| crystal | symmetry | system | theory | volume per atom [Å^3/atom] | lab value |
|---|---|---|---|---|---|
| Mo2Al | P63/mmc | - | vdW-DF-cx | 15 | - |
| B2 YCd | - | - | BLYP | 27 | volume 25.72 Å³/atom (diffraction) |
| La2GeMoO8 | I-4, no. 82 | +2.4% equibiaxial strain in (001) | SevenNet-0 (machine-learned potential) | 14 | - |
| IrNi | R-3m, no. 166 | - | PET-OMAD-S (machine-learned potential) | 12 | - |